Ag2Mn2Se6Ti (No. 162) / PBEsol+DMFT / largest lasting moment of a d shell in the paramagnet: 3.936 μB / largest instantaneous moment of a d shell: 4.056 μB
wurtzite-derived N3PZn2, Co at the P position, substitution level 1/6 / DFT-HSE06 / calculated widest gap near the Fermi level: 1.894 eV / calculated gap between filled and empty levels: 1.894 eV [lab value: undoped N3PZn2 (Cmc21): band gap 3.8 eV (powder, 295 K, diffuse reflectance)]